Simulation summary

When monoclinic CoLiPO4 (C2/c) is calculated with r²SCAN, the largest spin moment on one atom is 2.653 μB. When CoLiPO4 (olivine, Pnma) is measured, the ordered moment is 3.35 μB (for Co).
We ran r²SCAN on a neutral Mo-on-V antisite in VMoF6 (R-3) (32-atom cell) and found that its largest spin moment on one atom is 1.997 μB.
When the (0001) surface of MgCoO3 (R-3) (13.5 Å film) is calculated with r2SCAN+rVV10, the largest spin moment on one atom is 0.748 μB.
When rhombohedral NiCoLa2O6 (R-3) is calculated with r²SCAN, the largest spin moment on one atom is 1.470 μB.
When the (110) cubic TiNaCs2Cl6 surface (Fm-3m) (14.6-Å-thick slab) is calculated with HSE, the largest spin moment on one atom is 0.877 μB.
When a neutral missing Ti atom (v_Ti) (site 1 of 2) in tetragonal NbTi2Cr2N5 (I4mm) (50-atom simulation cell) is calculated with HSE (remark: not the ground state), the largest spin moment on one atom is 2.578 μB.
We ran HISS on the (010) monoclinic IrBa3O6 surface (C2/m) (12.0-Å-thick slab) (remark: not the ground state) and found that its largest spin moment on one atom is 1.568 μB.
When a neutral missing Zr atom (v_Zr) in a sheet of ZrHfS2Te2 (36-atom simulation cell) is calculated with HSE, the largest spin moment on one atom is 0.566 μB.